Q: What does PBE give for the (010) face of W2GeSi3 [Amm2, orthorhombic] (thickness t = 9.2 Å)?
A: The work function is 4.4 eV.

Task: estimate the r²SCAN result for the (10-10) face of wurtzite BP (thickness t = 13.9 Å) (remark: doubtful: it includes the strain energy of another functional's geometry).
Answer: surface energy 1.6 J/m2

Task: estimate the HSE06@PBE result for the (100) surface of SnSiO4 [P-421m] (9.1 Å film).
Answer: ionization energy 8.8 eV

Q: What does r²SCAN give for NaLuS2 [R-3m]?
A: The computed band gap is 2.7 eV.

Q: What does r²SCAN give for an In substitutional on Ti in TiZr2HfO8 [I-4, tetragonal] (on 1 of 4 sublattice sites)?
A: The net spin moment of the cell is 0.995 μB and the largest spin moment on one atom is 0.067 μB.

Task: estimate the PBEsol result for a neutral missing Ni atom in L12 Ni3Co (32-atom host supercell, Ni-rich regime).
Answer: defect formation energy 1.8 eV

Task: estimate the LDA result for In2SeS [C2/m, monoclinic] (remark: without LO-TO splitting).
Answer: top optical phonon 272 cm-1

Task: estimate the revPBE+D3(BJ) result for a neutral missing Ge atom (4-fold site) in Ge5SiN8 [F-43m, cubic] (28-atom simulation cell, with respect to the elemental phases) (remark: doubtful: it includes the strain energy of another functional's geometry).
Answer: defect formation energy 8.8 eV

Q: What does PBE give for layered RhLiO2?
A: The lattice constant a is 3.079 Å, the lattice constant c is 14.15 Å, the density is 6.081 g/cm³, the mean distance to the nearest neighbour is 2.106 Å and the mean distance from Li to its 6 nearest neighbours is 2.194 Å.
When it is measured, a = 3.02, c = 14.3 Å (CsCl2I type).

Q: What does PBE+SOC give for a Ta substitutional on Nb (site 1 of 2) in TiNbSiGe [Pmmm, orthorhombic] (doped with 25% tantalum)?
A: The density of states within about 0.4 eV of the Fermi level is 0.510 states/eV per atom.

Task: estimate the PET-OMat-S+D3(BJ) (machine-learned potential) result for zincblende CdS [F-43m, cubic].
Answer: energy of formation -0.7 eV/atom
In the lab, it shows a formation enthalpy of -148 kJ/mol, or -0.765 eV per atom (give or take 0.022, at 298 K, by oxide melt solution calorimetry).

Task: estimate the HSE06 result for a nanosheet of ScSb3Se2Te4 (remark: doubtful).
Answer: electron affinity 3.9 eV

Q: What does PBEsol give for PbSiGe2 [P3m1]?
A: The lattice constant a is 4.170 Å and the lattice constant c is 6.921 Å.

Task: estimate the PBEsol result for the (100) face of Ga2In2K [I4/mmm, tetragonal] (thickness t = 4.6 Å).
Answer: mean distance to the nearest neighbour 2.813 Å, distance between the film's outermost nuclei 3.017 Å and shortest distance between two atoms 2.492 Å

Q: What does PBEsol give for a (100)-oriented film of VO2 (~11 Å thick, outermost O replaced by S)?
A: The net moment is 0.3 μB/atom.

Task: estimate the r2SCAN+D3(BJ) result for a nanosheet of BeCl2 [P-3m1, trigonal] (layer count 1).
Answer: ionization energy 8.0 eV